Crystal & Symmetry & Case & Functional & Remark & Result & experiment \\
\hline
CdInPSe & No. 160 & - & DFT (PBEsol) & - & electron effective mass m* 0.04 mₑ & - \\
CdZn3Se4 & No. 160 & at 3 gigapascals & HSE06 hybrid DFT & - & calculated direct gap Eg,dir 2.014 eV & CdZn3Se4 (alloy, F-43m): band gap = 2.46 eV (film, 15 K, photoluminescence) \\
Ca2Ag2Al & No. 71 & - & DFT-LDA & - & lowest zone-center optical phonon frequency (negative if imaginary) 86.97 cm^-1 & - \\
Cu2CdSiSeTe3 & No. 8 & -2% uniaxial strain parallel to [100] & r2SCAN meta-GGA & - & calculated Eg 0.70 eV & - \\
Eu2PdPtGe6 & No. 38 & - & PBEsol+U & - & total magnetic moment per atom 1.40 μB per atom & - \\
TiRhPtAl & No. 119 & lattice parameters set to TiCoPtAl values & r2SCAN meta-GGA & - & mean Fermi velocity ⟨vF⟩ 3.540 10⁵ m/s & - \\
Ga3AlN4 & No. 121 & +2.4% biaxial strain parallel to (001) & r2SCAN meta-GGA & - & E(ε) − E(0) 10.32 meV atom⁻¹; half-trace of the in-plane stress tensor (compression negative) 6.123 GPa & - \\
BaMgS2O8 & No. 164 & - & MACE-MPA-0 (machine-learned potential) & - & E_f -2.27 eV atom⁻¹ & - \\
HgZnSe2 & No. 26 & - & DFT (PBEsol) & - & volume 25.4 Å³/atom & - \\
Ca3AuN & No. 221 & +1.2% uniaxial strain parallel to [001] & DFT (PBEsol) & - & lowest zone-center optical phonon frequency (negative if imaginary) 68.15 cm^-1 & - \\
NbIrAl2 & No. 123 & - & DFT (PBEsol) & - & volume 14.9 Å³/atom & - \\
rhombohedral graphite (carbon) & No. 166 & - & GFN1-xTB (tight binding) & - & lowest zone-center optical phonon frequency (negative if imaginary) 764.0 cm^-1 & - \\
Ta2NbB6 & No. 191 & - & r2SCAN meta-GGA & - & mean density of states in a window of roughly ±0.2 eV centred on EF 0.311 states/eV per atom & - \\
Ag2Zn & No. 139 & -1.2% biaxial strain parallel to (100) & optB88-vdW & doubtful: the differences between the cells may be largely numerical noise or rounding; without LO-TO splitting & top zone-centre optical mode 169 cm^-1 & - \\
Fe3CoB2 & No. 42 & - & r2SCAN meta-GGA & - & lowest zone-center optical phonon frequency (negative if imaginary) 87.74 cm^-1 & - \\
Ge3Pb11 & No. 160 & - & DFT (PBEsol) & - & volume 37.0 Å³/atom & - \\